Compound, Symmetry, Theory, Remark, Result, measured
RuSbAs, Pmn21, DFT (r2SCAN), -, electronic dielectric constant 21.2; ionic dielectric constant 12.4; refractive index n 4.61; birefringence Δn 0.754; reflectance in the transparent region below the gap 0.414; electronic polarisability 11.9 Å³ per formula unit, -
pyrochlore bismuth platinate, -, hybrid DFT (HSE06), -, electronic dielectric constant 7.33; refractive index n 2.71; birefringence Δn 0.000; reflectance in the transparent region below the gap 0.212; electronic polarisability 22.9 Å³ per formula unit, -
Mg2TeO5, C2/c, hybrid DFT (HSE06), -, electronic dielectric constant 3.20; refractive index n 1.79; birefringence Δn 0.068; reflectance in the transparent region below the gap 0.080; electronic polarisability 8.96 Å³ per formula unit, -
La4CrOS6, Cm, hybrid DFT (HSE06), -, electronic dielectric constant 6.41; refractive index n 2.53; birefringence Δn 0.044; reflectance in the transparent region below the gap 0.188; electronic polarisability 41.0 Å³ per formula unit, -
ZnFeF4, Cmmm, hybrid DFT (HSE06), -, electronic dielectric constant 2.34; refractive index n 1.53; birefringence Δn 0.028; reflectance in the transparent region below the gap 0.044; electronic polarisability 5.25 Å³ per formula unit, -
V2MoSiO6, P1, hybrid DFT (HSE06), -, electronic dielectric constant 5.81; refractive index n 2.41; birefringence Δn 0.197; reflectance in the transparent region below the gap 0.171; electronic polarisability 14.7 Å³ per formula unit, -
Ca2MnSbO6, P21/m, r2SCAN+U and HSE06, -, electronic dielectric constant 4.22; ionic dielectric constant 13.5; refractive index n 2.05; birefringence Δn 0.176; reflectance in the transparent region below the gap 0.119; electronic polarisability 14.6 Å³ per formula unit, -
PbSn(PO4)2, P21/c, hybrid DFT (HSE06), -, electronic dielectric constant 3.14; refractive index n 1.77; birefringence Δn 0.017; reflectance in the transparent region below the gap 0.077; electronic polarisability 15.8 Å³ per formula unit, -
yttrium orthoscandate (YScO3), Imma, hybrid DFT (HSE06), -, electronic dielectric constant 4.06; refractive index n 2.02; birefringence Δn 0.051; reflectance in the transparent region below the gap 0.113; electronic polarisability 7.54 Å³ per formula unit, -
CaNb2O3(PO4)2, C2/c, hybrid DFT (HSE06), -, electronic dielectric constant 3.61; refractive index n 1.90; birefringence Δn 0.074; reflectance in the transparent region below the gap 0.096; electronic polarisability 23.4 Å³ per formula unit, -
indium(I) tetrafluoroborate (InBF4), Pnma, hybrid DFT (HSE06), -, electronic dielectric constant 2.41; refractive index n 1.55; birefringence Δn 0.003; reflectance in the transparent region below the gap 0.047; electronic polarisability 7.05 Å³ per formula unit, -
BiAlTeO6, P-31c, hybrid DFT (HSE06), -, electronic dielectric constant 4.24; refractive index n 2.06; birefringence Δn 0.027; reflectance in the transparent region below the gap 0.120; electronic polarisability 13.9 Å³ per formula unit, -
MnSb4Se7, C2/m, r2SCAN+rVV10 and PBEsol+U, has imaginary modes, electronic dielectric constant 21.3; refractive index n 4.61; birefringence Δn 1.442; reflectance in the transparent region below the gap 0.414; electronic polarisability 66.2 Å³ per formula unit; highest polar LO phonon frequency 233 1/cm, -
rhombohedral LaAlO3, R-3c, hybrid DFT (HSE06), -, electronic dielectric constant 4.18; refractive index n 2.04; birefringence Δn 0.010; reflectance in the transparent region below the gap 0.118; electronic polarisability 6.70 Å³ per formula unit, "electronic permittivity 4.51 (perovskite, single crystal, FTIR reflectivity with factorized TO-LO fit), refractive index 2 (at 1240 nm, spectroscopic ellipsometry)"
CuWO3F2, P21/m, hybrid DFT (HSE06), -, electronic dielectric constant 3.49; refractive index n 1.87; birefringence Δn 0.201; reflectance in the transparent region below the gap 0.091; electronic polarisability 9.62 Å³ per formula unit, -
AgCuPO4, P21/c, hybrid DFT (HSE06), -, electronic dielectric constant 3.51; refractive index n 1.87; birefringence Δn 0.100; reflectance in the transparent region below the gap 0.092; electronic polarisability 8.90 Å³ per formula unit, -
SiSeS, Ima2, r2SCAN and r2SCAN+rVV10, -, electronic dielectric constant 4.32; ionic dielectric constant 1.19; refractive index n 2.08; birefringence Δn 0.388; reflectance in the transparent region below the gap 0.123; electronic polarisability 9.89 Å³ per formula unit, -
KNdGeS4, P21, hybrid DFT (HSE06), -, electronic dielectric constant 4.42; refractive index n 2.10; birefringence Δn 0.264; reflectance in the transparent region below the gap 0.126; electronic polarisability 22.9 Å³ per formula unit, -
Tl2Co(H2P2O7)2·2H2O, P-1, r2SCAN+U and HSE06, -, electronic dielectric constant 2.59; ionic dielectric constant 5.29; refractive index n 1.61; birefringence Δn 0.036; reflectance in the transparent region below the gap 0.054; electronic polarisability 30.7 Å³ per formula unit, -
Nd2Cu2O5, Pbam, r2SCAN and HSE06, -, electronic dielectric constant 5.24; ionic dielectric constant 14.5; refractive index n 2.29; birefringence Δn 0.120; reflectance in the transparent region below the gap 0.153; electronic polarisability 15.0 Å³ per formula unit, -
CoGeOS, P21/m, r2SCAN+rVV10 and HSE06, has imaginary modes, electronic dielectric constant 6.83; refractive index n 2.61; birefringence Δn 0.934; reflectance in the transparent region below the gap 0.199; electronic polarisability 10.8 Å³ per formula unit; highest polar LO phonon frequency 637 1/cm, -
manganese(II) carbodiimide (MnCN2), R-3m, r2SCAN and HSE06, -, electronic dielectric constant 4.39; ionic dielectric constant 7.05; refractive index n 2.10; birefringence Δn 0.740; reflectance in the transparent region below the gap 0.125; electronic polarisability 5.77 Å³ per formula unit, -
manganese(IV) oxide (MnO2), P42/m, hybrid DFT (HSE06), -, electronic dielectric constant 5.09; refractive index n 2.26; birefringence Δn 0.387; reflectance in the transparent region below the gap 0.149; electronic polarisability 5.74 Å³ per formula unit, MnO2 (phase not stated): refractive index 2.25 (at 589 nm)
KV3O8, P21/m, hybrid DFT (HSE06), -, electronic dielectric constant 3.90; refractive index n 1.98; birefringence Δn 0.395; reflectance in the transparent region below the gap 0.107; electronic polarisability 18.8 Å³ per formula unit, -
SrHfSiO5, C2/c, hybrid DFT (HSE06), -, electronic dielectric constant 3.20; refractive index n 1.79; birefringence Δn 0.063; reflectance in the transparent region below the gap 0.080; electronic polarisability 10.8 Å³ per formula unit, -
Fe3OF5, C2/m, hybrid DFT (HSE06), -, electronic dielectric constant 2.91; refractive index n 1.71; birefringence Δn 0.107; reflectance in the transparent region below the gap 0.068; electronic polarisability 9.85 Å³ per formula unit, -
copper(II) metaphosphate (CuP2O6), C2/c, r2SCAN and HSE06, -, electronic dielectric constant 2.38; ionic dielectric constant 1.91; refractive index n 1.54; birefringence Δn 0.111; reflectance in the transparent region below the gap 0.046; electronic polarisability 9.75 Å³ per formula unit, -
NH4NaSO4·2H2O, P212121, hybrid DFT (HSE06), -, electronic dielectric constant 2.11; refractive index n 1.45; birefringence Δn 0.025; reflectance in the transparent region below the gap 0.034; electronic polarisability 10.1 Å³ per formula unit, "refractive index 1.452 (lecontite, at 589 nm, middle principal value)"
barium monoselenide (BaSe), Pm-3m, hybrid DFT (HSE06), -, electronic dielectric constant 6.00; refractive index n 2.45; birefringence Δn 0.000; reflectance in the transparent region below the gap 0.177; electronic polarisability 9.21 Å³ per formula unit, "BaSe (B1, Fm-3m): refractive index 2.268 (at 589 nm); BaSe (rock-salt, Fm-3m): electronic permittivity 4.97"
VFe4AlSi2, R-3m, hybrid DFT (HSE06), -, electronic dielectric constant 20.4; refractive index n 4.52; birefringence Δn 0.030; reflectance in the transparent region below the gap 0.407; electronic polarisability 17.7 Å³ per formula unit, -
AgCd2AlO4, I-42m, DFT (r2SCAN), -, electronic dielectric constant 4.69; ionic dielectric constant 8.13; refractive index n 2.17; birefringence Δn 0.018; reflectance in the transparent region below the gap 0.136; electronic polarisability 15.1 Å³ per formula unit, -
SrCaCu2F8, I-4, hybrid DFT (HSE06), -, electronic dielectric constant 2.24; refractive index n 1.50; birefringence Δn 0.049; reflectance in the transparent region below the gap 0.040; electronic polarisability 11.3 Å³ per formula unit, -